Within r²SCAN, ScTiSn (space group I4/mmm, No. 139) is found to have a magnetization M of 0.57 μB/atom.
Within r²SCAN, Pr₂AgSi₃ (space group P6/mmm, No. 191) is found to have a volume of 21.9 A^3/atom.
Within r2SCAN+rVV10, Ag2CdSnSe3S (space group Pc) (temperature: 300) is found to have a lattice thermal conductivity along the most conductive direction at room temperature (BTE, r2SCAN) of 0.43 W/mK, a mean κ_lat at room temperature with no phonon–isotope scattering (r2SCAN phonon BTE) of 0.36 W/mK, a four-phonon (4ph) share of scattering among the phonons responsible for heat transport at room temperature from the Peierls–Boltzmann equation in r2SCAN of 36.2 %, a phonon MFP at 50% of cumulative κ_L at room temperature from the Boltzmann transport equation with r2SCAN of 6.0 nm, a κ_L along a at room temperature (BTE, r2SCAN) of 0.33 W/mK and a b-axis κ_l at room temperature obtained by solving the BTE with the r²SCAN functional of 0.31 W/mK.
Within HSE, CoAl₂O₄ (space group Fd3̄m, No. 227) is found to have a magnetization M of 0.00 μB/atom.
Within vdW-DF-cx, HfWSi (space group Pnma, No. 62) is found to have a formation enthalpy of -0.64 eV per atom.
Bi₂Sb₂S₃ (space group R3̄m, No. 166) was studied in r2SCAN+rVV10, where its phonon MFP at 50% of cumulative κ_L at room temperature from the Boltzmann transport equation with r2SCAN equals 16.7 nm and its four-phonon (4ph) share of scattering among the phonons responsible for heat transport at room temperature from the Peierls–Boltzmann equation in r2SCAN equals 15.0 %.
Within r2SCAN+rVV10, MgPdZn₂ (space group I4/mmm, No. 139) is found to have a crystal density of 7.44 g/cc, a formation energy ΔE_cp relative to the most competing phases of 18 meV atom⁻¹, a cohesive energy (E_coh) of 2.84 eV per atom and an electronic density of states at the Fermi level N(E_F) of 0.20 per eV per atom.
Within r²SCAN, TmCo₂Ga₃ (space group P6/mmm, No. 191) is found to have a volume of 15.1 A^3/atom.
Within a learned potential, Reuss's bound at 300 K, on a structure that the potential relaxed and DFT didn't, YHfZr₂N₄ (space group R3m, No. 160) is found to have a bulk modulus in the Reuss approximation at room temperature computed with a machine-learned force field of 240.8 GPa.
Within G0W0 from r2SCAN, Sc₂AsTe (space group R3̄m, No. 166) is found to have a τ_e at 2 eV (G₀W₀) of 2.13 fs, an inelastic mean free path of electrons at 2 eV from one-shot GW of 0.4 nm, an inelastic mean free path of electrons at 5 eV from one-shot GW of 0.8 nm, a hot-hole lifetime at 2 eV (G0W0) of 14.2 fs and a G0W0 hole inelastic mean free path at 2 eV of 7.2 nm.
Zr4CuP (space group P4/mcc) was studied in r²SCAN, where its electrical resistivity due to phonon scattering at room temperature in the direction of highest conductivity (r²SCAN plus any spin-orbit coupling correction) equals 42.93 uOhm cm.
Within HSE, γ-Ag₂WO₄ (space group Fd3̄m, No. 227) is found to have a computed min. direct gap of 3.36 eV, a crystal density of 7.33 g/cc and a formation energy ΔE_cp relative to the most competing phases of 7 meV atom⁻¹. As measured, Ag2WO4 (Fd-3m) has a band gap of 3.21 eV (powder, diffuse reflectance). As measured, Ag2WO4 (high-temperature, Pnn2) has a density of 7.88 g/cm³.
Within HSE, AgMg₂F₅ (space group Cmcm, No. 63) is found to have a computed band gap E_g of 4.34 eV.
The (331) surface of FeN (space group F-43m) was studied in r²SCAN (remark: may be polar), where its surface energy equals 1.75 J/m^2.
ScInTe₃ (space group Cmc2₁, No. 36) was studied in HSE06 with spin-orbit coupling where it matters, averaged at 300 K, where its average hole effective mass (HSE06) equals 0.38 m_0.
Within r²SCAN, eta-W₄Ni₂C is found to have a volume of 12.7 A^3/atom.
Within r²SCAN, the (011̄1) facet of TiV₃Ga₂C₂ (space group P3m1, No. 156) is found to have a surface energy of 2.27 J/m^2.
Within r²SCAN, CaCuAs (space group P63/mmc) is found to have a crystal density of 4.98 g/cc, a formation energy ΔE_cp relative to the most competing phases of -87 meV atom⁻¹ and a cohesive energy (E_coh) of 3.90 eV per atom.
Within r²SCAN, ordered Hf₀.₅Ti₀.₅B₂ (space group P6/mmm, No. 191) is found to have a crystal density of 8.11 g/cc, a formation energy ΔE_cp relative to the most competing phases of 12 meV atom⁻¹, a cohesive energy (E_coh) of 7.05 eV per atom and an electronic density of states at the Fermi level N(E_F) of 0.11 per eV per atom.
Within GGA-PBEsol, Ti₄Zn₂O (space group C2/m, No. 12) is found to have a G-modulus of 72 GPa and a Young's modulus (Y) of 186 GPa.
Within r²SCAN, the (100) facet of Ag₃SnTe₃ (space group P2₁/c, No. 14) is found to have a surface energy of 0.10 J/m^2.
BaGaF5 (space group P212121) was studied in r2SCAN+rVV10, where its volume equals 13.6 A^3/atom. When it is measured, the volume is 14.02 Å³/atom (diffraction).
NiZnAl₄ (space group P4/mcc, No. 124) was studied in r²SCAN, where its formation enthalpy equals -0.23 eV per atom.
CuZn₂AlTe₄ (space group I4̄2m, No. 121) was studied in r2SCAN, for one domain at 0 K, where its abs(d_33) equals 0.0 pC/N.
CaAs₂O₆ (space group P3̄1m, No. 162) was studied in PBE0, where its volume equals 11.5 A^3/atom.
Ag2BeSiTe4 (space group I-4) was studied in r²SCAN, where its volume equals 28.1 A^3/atom.
Within HSE, Pb3V2O8 (space group C2) (remark: without LO-TO splitting) is found to have a highest optical phonon frequency at Γ of 873 cm-1.
Ag₃NiF₆ (space group P2₁/c, No. 14) was studied in r2SCAN+U, where its computed band gap E_g equals 0.29 eV.
Within HSE06+D3, ordered Hg₀.₂Cd₀.₈Se (space group R3m, No. 160) is found to have a magnetization M of 0.00 μB/atom.
Within r²SCAN, PbZrO₄ (space group P2₁2₁2, No. 18) is found to have a formation enthalpy of -2.32 eV per atom.
FeCo₅ (space group Cmmm, No. 65) was studied in r2SCAN, for the best-conducting or the mean polarisation, where its lowest plasmon energy for the electric field along the most conductive direction or averaged over directions equals 12.06 eV.
Cu₅As (space group Cmmm, No. 65) was studied in r²SCAN, where its G-modulus equals 46 GPa and its Young's modulus (Y) equals 124 GPa.